First-principles data

- Sc9In3N2 (P-3m1): GGA-PBEsol volume 18.7 Å³/atom
- HfNi₃ (Pmmn, orthorhombic): GGA-PBEsol volume 12.6 Å³/atom
- Mg2Cd3S3Se2 (Imm2), -1% uniaxial strain along [001]: MACE-MPA-0 (machine-learned potential) volume 26.5 Å³/atom
- LuTeSe₂O (P4/nmm, tetragonal): r²SCAN volume 21.8 Å³/atom
- TaIr₇ (Fm3̄m, cubic): GFN1-xTB (tight binding) volume 14.7 Å³/atom
- V₄Mo₃Ir (P4/mmm, tetragonal): r²SCAN volume 14.2 Å³/atom
- Cr₂MoVN₄ (P6̄m2, hexagonal), (0001) in-plane biaxial strain of -0.75%: GGA-PBEsol volume 8.4 Å³/atom
- Pb₅GeSe₃S₃ (P4/mmm, tetragonal): PET-MAD-S 1.6 (machine-learned potential) volume 27.2 Å³/atom
- In4P2BiSb (Pmm2), -1.5% uniaxial strain along [100]: r²SCAN volume 30.7 Å³/atom
- SrZrSb₂ (R3̄m, rhombohedral): GGA-PBEsol volume 29.0 Å³/atom
- Pb₅Sn₂Te₇ (Immm, orthorhombic), Immm chemical order, 43% hetero-pairs: r²SCAN volume 34.2 Å³/atom
- RhCu₄Al₅ (C2/m, monoclinic): GGA-PBEsol volume 13.8 Å³/atom
- lead monosulfide (P6₃mc, hexagonal): r2SCAN+rVV10 volume 29.5 Å³/atom; vs lab value: PbS (Fm-3m): volume = 25.86 Å³/atom (120 K, diffraction)
- InGaSSe (R3m), +1.6% biaxial strain in the (0001) plane: CHGNet 0.3.0+D3(BJ) (machine-learned potential) volume 25.0 Å³/atom
- TiPt8 (I4/mmm), -2% uniaxial strain along [110]: GFN1-xTB (tight binding) volume 16.8 Å³/atom; vs lab value: unstrained TiPt8 (I4/mmm): volume = 14.96 Å³/atom (diffraction)
- Mg2ZrPbO6 (R3), +1% biaxial strain in the (0001) plane: SCAN volume 11.9 Å³/atom
- B8 baria, (112̄0) in-plane biaxial strain of -1.6%: WC volume 19.9 Å³/atom
- Ga₃Al₅N₈ (P1, triclinic), P1 chemical order, 58% hetero-pairs: SevenNet-0+D3(BJ) (machine-learned potential) volume 10.8 Å³/atom
- K₂ScTlCl₆ (R3, rhombohedral), R3 chemical order, 100% hetero-pairs: GGA-PBEsol volume 30.7 Å³/atom
- TaHf₆ (I4/mmm, tetragonal): r2SCAN+SOC volume 21.8 Å³/atom
- Co₂Rh₃NiAl₆ (Pm, monoclinic): PET-OMat-S (machine-learned potential) volume 12.7 Å³/atom
- Y₃Zn₂Ga (P3̄m1, trigonal), (0001) in-plane biaxial strain of +2.4%: r²SCAN volume 23.6 Å³/atom
- Ni₅GaP (P4/mmm, tetragonal): r²SCAN volume 11.3 Å³/atom
- CuV₃O₈ (C2/m, monoclinic), (010) in-plane biaxial strain of -0.5%: SevenNet-l3i5 (machine-learned potential) volume 12.8 Å³/atom